{"compound": "NaCa2TaO5", "space_group": "Immm, no. 71", "method": "CAM-B3LYP", "lowest optical phonon at the zone centre (negative if imaginary) [cm⁻¹]": -117.4}
{"compound": "Ba2PbV6O18", "space_group": "C222, no. 21", "method": "HISS", "mean electron mass [electron masses]": 2.70}
{"compound": "Mg2Cd2SSe3", "space_group": "P3m1, no. 156", "system": "+2% (11-20) biaxial strain", "method": "r²SCAN", "lowest optical phonon at the zone centre (negative if imaginary) [cm⁻¹]": 32.07, "mean electronic relative permittivity": 5.017, "long-wavelength refractive index (mean over directions)": 2.240}
{"compound": "CsLiMnTe2", "space_group": "I-4m2, no. 119", "system": "-1.6% (001) biaxial strain", "method": "SevenNet-0 (machine-learned potential)", "remark": "not the ground state", "energy relative to the unstrained cell [meV/atom]": 1.585, "mean in-plane stress, positive in tension [GPa]": -0.447}
{"compound": "NbSnS2Se2", "space_group": "P-3m1, no. 164", "system": "+2.4% (0001) biaxial strain", "method": "HSE06+D3(BJ)", "density of states within about 0.2 eV of the Fermi level [states/eV per atom]": 0.312, "energy relative to the unstrained cell [meV/atom]": 13.10, "mean in-plane stress, positive in tension [GPa]": 4.032}
{"compound": "ZrSnPtS6", "space_group": "P3m1, no. 156", "system": "under +2.25% shear between [1-100] and [0001]", "method": "PET-OMAD-S+D3(BJ) (machine-learned potential)", "remark": "doubtful: it relaxed to a cell whose proportions differ from the given one's by over 8%", "energy relative to the unstrained cell [meV/atom]": 0.686, "shear stress [GPa]": 0.484}
{"compound": "Cs2Al2Se3S", "space_group": "Pm, no. 6", "method": "GGA-PBEsol", "energy of formation [eV per atom]": -1.20}
{"compound": "WGa2", "space_group": "Cmcm, no. 63", "method": "HSE12s", "bulk modulus [GPa]": 183}
{"compound": "PtPd", "space_group": "Pmmn, no. 59", "method": "HSE", "density of states within about 0.2 eV of the Fermi level [states/eV per atom]": 1.106, "mean Fermi velocity [10⁵ m/s]": 4.747}
{"compound": "HgS", "space_group": "P6_3mc, no. 186", "experiment": "HgS (F-43m): volume 25.05 Å³/atom (diffraction)", "method": "GGA-PBEsol", "volume [Å³ per atom]": 25.4}
{"compound": "TaNiB4", "space_group": "Cmmm", "method": "HSE", "theoretical band gap [eV]": 0.00}
{"compound": "HfZrGa2", "space_group": "Amm2, no. 38", "method": "GGA-PBEsol", "volume [Å³ per atom]": 18.4}
{"compound": "VWO5", "space_group": "Amm2, no. 38", "system": "in the unit cell of RuWO5", "method": "SCAN", "density of states within about 0.2 eV of the Fermi level [states/eV per atom]": 0.239, "spin polarisation near the Fermi level [%]": 89.32, "largest spin moment on one atom [μB]": 1.013}
{"compound": "Hg3S2Se", "space_group": "Immm, no. 71", "method": "MACE-MPA-0 (machine-learned potential)", "lowest optical phonon at the zone centre (negative if imaginary) [cm⁻¹]": -31.80}
{"compound": "polar orthorhombic ZrO2", "experiment": "volume 11.28 Å³/atom (diffraction)", "method": "rigid-ion Morse (force field)", "volume [Å³ per atom]": 11.4}
{"compound": "Zr2AgAl", "space_group": "P4/mmm", "method": "HSE", "elastic constant C13 [GPa]": 93.93, "elastic constant C33 [GPa]": 150.9, "elastic constant C44 [GPa]": 77.72, "Poisson's ratio (Hill average)": 0.339, "longitudinal speed of sound in a polycrystal [km/s]": 4.870, "transverse speed of sound in a polycrystal [km/s]": 2.404}
{"compound": "ZrRu4Ga3", "space_group": "P4/mmm, no. 123", "method": "DFT-LDA", "energy of formation [eV per atom]": -0.46}
{"compound": "VWN2", "space_group": "P-62m, no. 189", "method": "GGA-PBEsol", "bulk modulus [GPa]": 388}
{"compound": "Sc9Hf2Zr", "space_group": "Immm", "system": "-1.5% uniaxial strain along [010]", "method": "HSE", "volume [Å³ per atom]": 24.3}
{"compound": "NiCu4Sn", "space_group": "F-43m, no. 216", "system": "in the unit cell of AuCu4Sn", "method": "GGA-PBEsol", "mean distance to the nearest neighbour [Å]": 2.585, "mean distance from the Ni site to its 16 nearest neighbours [Å]": 2.907}
{"compound": "Ag2ZnGa", "space_group": "Fmmm", "method": "r²SCAN", "density of states within about 0.4 eV of the Fermi level [states/eV per atom]": 0.276, "highest zone-centre vibration of the computed cell [cm⁻¹]": 176.6}
{"compound": "Ir2Ni4In2BC", "space_group": "I4/mmm", "method": "SOGGA11", "theoretical band gap [eV]": 0.00}
{"compound": "Pb5SnS5Se", "space_group": "P3m1", "system": "+1.2% biaxial strain in the (0001) plane", "method": "TASK", "theoretical smallest direct gap [eV]": 1.155}
{"compound": "GaAlNSb", "space_group": "Cc, no. 9", "method": "r²SCAN", "mean electron mass [electron masses]": 0.10}
{"compound": "AgCuTl2Te4", "space_group": "I-4, no. 82", "method": "PET-MAD-S 1.6 (machine-learned potential)", "shear modulus (Hill average) [GPa]": 13.73, "Young's modulus (Hill average) [GPa]": 37.21, "elastic constant C11 [GPa]": 52.74, "elastic constant C12 [GPa]": 36.85, "elastic constant C13 [GPa]": 38.62, "elastic constant C33 [GPa]": 52.26}
{"compound": "Sr2AgAuBi2", "space_group": "Cm, no. 8", "method": "vdW-DF-cx", "density of states within about 0.4 eV of the Fermi level [states/eV per atom]": 0.103}
{"compound": "Cr2W", "space_group": "Fmmm, no. 69", "method": "SevenNet-0 (machine-learned potential)", "volume [Å³ per atom]": 13.3}
{"compound": "Al3NP2", "space_group": "Imm2, no. 44", "system": "10 GPa", "method": "r²SCAN", "remark": "without LO-TO splitting", "top optical phonon [cm⁻¹]": 730}
{"compound": "K3ZnF6", "space_group": "P-1, no. 2", "method": "GGA-PBEsol", "remark": "without LO-TO splitting", "top optical phonon [cm⁻¹]": 439}
{"compound": "Ba2Mg2P2O", "space_group": "I4/mmm, no. 139", "method": "WC", "remark": "doubtful: it includes the strain energy of another functional's geometry", "energy of formation [eV per atom]": -1.45}
{"compound": "orthorhombic ZnAs", "experiment": "band gap 0.9 eV (diffuse reflectance)", "method": "HSE12s", "theoretical band gap [eV]": 0.95}
{"compound": "SiTe2", "space_group": "I-42d, no. 122", "method": "HSE", "theoretical smallest direct gap [eV]": 2.235}